Simulation summary

Task: estimate the PBE result for the (110) rutile titanium dioxide surface (13.0 Å thick film).
Answer: computed smallest direct gap 2.128 eV
Experimentally, bulk TiO2 (rutile, P42/mnm) has a smallest direct gap of 3.2 eV.

Task: estimate the HSE06 result for tetragonal WO3 in P4/ncc.
Answer: computed smallest direct gap 2.355 eV
Experiment gives WO3 (P21/c) a smallest direct gap of 3.5 eV (direct optical gap, photoelectrochemical).

Task: estimate the optB86b-vdW result for an ultrathin sheet of MoSTe in No. 164 (thickness 1 layer).
Answer: computed smallest direct gap 1.524 eV

Task: estimate the HSE06@PBE result for Ga<sub>2</sub>InP<sub>3</sub> in No. 186.
Answer: computed smallest direct gap 1.691 eV

Task: estimate the r2SCAN result for the (11-20) Al<sub>5</sub>P<sub>3</sub>As<sub>2</sub> surface in No. 160 (3.9 Å thick film).
Answer: computed smallest direct gap 2.532 eV

Task: estimate the PBE result for rock-salt sodium hydride.
Answer: computed smallest direct gap 4.612 eV

Task: estimate the HSE06@PBE result for the (11-20) ZnCdSeTe surface in No. 160 (6.4 Å thick film).
Answer: computed smallest direct gap 2.310 eV

Q: What does HSE06@PBE give for rutile hafnium oxide in No. 136?
A: The computed smallest direct gap is 5.675 eV.
In the lab, HfO2 (monoclinic, P21/c) shows a smallest direct gap of 5.61 eV (powder, 300 K, diffuse reflectance).

Q: What does HSE06@PBE give for Bi2SSeTe in R3m?
A: The computed smallest direct gap is 0.344 eV.

Q: What does HSE06@PBE give for the (010) LiSbSe<sub>2</sub> surface in No. 11 (14.4 Å thick film)?
A: The computed smallest direct gap is 0.662 eV.

Task: estimate the HSEsol result for the (11-20) wurtzite cadmium oxide surface (7.3 Å thick film).
Answer: computed smallest direct gap 1.906 eV
Measurements on bulk CdO (rocksalt, Fm-3m) find a smallest direct gap of 2.3 eV (optical band gap).

Task: estimate the HSE06@PBE result for alpha-quartz germanium dioxide.
Answer: computed smallest direct gap 5.352 eV
As measured, it has a band gap of 6.6 eV (hexagonal, quartz type).

Q: What does WC give for GeBiInTe<sub>4</sub> in No. 160 (remark: doubtful: the gap is so narrow that the bands may be crossed or inverted)?
A: The computed smallest direct gap is 0.705 eV.

Q: What does PBE give for anatase-type zirconia?
A: The computed smallest direct gap is 4.173 eV.
In experiments on ZrO2 (monoclinic, P21/c), the smallest direct gap is 5.3 eV (electron energy loss spectroscopy).

Q: What does HSE06@PBE give for In2Sb2Se3Te3 in Cm?
A: The computed smallest direct gap is 0.589 eV.

Task: estimate the PBEsol+D3(BJ)+SOC result for Janus SnSSe.
Answer: computed smallest direct gap 1.062 eV

Task: estimate the r2SCAN result for the (010) surface of SnGeO4 in Cmmm (13.1 Å film).
Answer: computed smallest direct gap 1.521 eV

Task: estimate the PBE+D3(BJ) result for the (11-20) Cd<sub>2</sub>SSe surface in No. 156 (8.6 Å thick film).
Answer: computed smallest direct gap 1.701 eV

Q: What does PW91 give for the (001) Li<sub>2</sub>HOI surface in No. 62 (9.7 Å thick film)?
A: The computed smallest direct gap is 3.795 eV.

Q: What does HSE06 give for the (010) surface of Ge3SSeTe in Cm (8.0 Å film)?
A: The computed smallest direct gap is 1.579 eV.

Q: What does LDA give for an ultrathin sheet of ZrHf<sub>2</sub>S<sub>6</sub> in No. 12 (2-layer slab)?
A: The computed smallest direct gap is 1.095 eV.

Q: What does HSE06 give for the (010) surface of GeSi2N4 in P21/m (4.4 Å film)?
A: The computed smallest direct gap is 1.915 eV.

Q: What does PBE+D3(BJ) give for an ultrathin sheet of lithium hydroxide (LiOH) in No. 129 (thickness 1 layer)?
A: The computed smallest direct gap is 3.946 eV.

Q: What does HSE06@PBE give for the (11-20) GaIn<sub>2</sub>P<sub>3</sub> surface in No. 156 (6.1 Å thick film)?
A: The computed smallest direct gap is 1.508 eV.

Task: estimate the vdW-DF-cx result for a sheet of 2H-WS2 in P63/mmc (1 layer).
Answer: computed smallest direct gap 1.886 eV
As measured, bulk WS2 (P63/mmc) has a smallest direct gap of 2.0 eV (300 K, A exciton transition energy, exciton binding not added).

Task: estimate the r2SCAN result for a sheet of SiC in P-6m2 (2 layers).
Answer: computed smallest direct gap 2.510 eV
When bulk SiC (3C, F-43m) is measured, the smallest direct gap is 6.0 eV (298 K).

Task: estimate the PBEsol+D3(BJ) result for Sn<sub>2</sub>S<sub>3</sub>Se in No. 6.
Answer: computed smallest direct gap 0.767 eV

Task: estimate the PBE result for the (10-10) surface of In6SbAs2P3 in P31m (19.5 Å film).
Answer: computed smallest direct gap 0.407 eV

Task: estimate the PBE0@PBE result for the (010) surface of GaAl2AsSb2 in Imm2 (19.1 Å film).
Answer: computed smallest direct gap 1.962 eV

Task: estimate the WC result for the (010) Ge<sub>2</sub>STe surface in No. 8 (4.0 Å thick film).
Answer: computed smallest direct gap 1.240 eV

Task: estimate the vdW-DF-cx result for an ultrathin sheet of In<sub>2</sub>SeS in No. 164 (2-layer slab).
Answer: computed smallest direct gap 1.215 eV

Q: What does HSE06@PBE give for the (0001) Na3As-type rubidium antimonide surface (5.6 Å thick film)?
A: The computed smallest direct gap is 0.968 eV.
In the lab, Rb3Sb (cubic, Li3Bi type, Fm-3m) shows a band gap of 1.0 eV (p-type).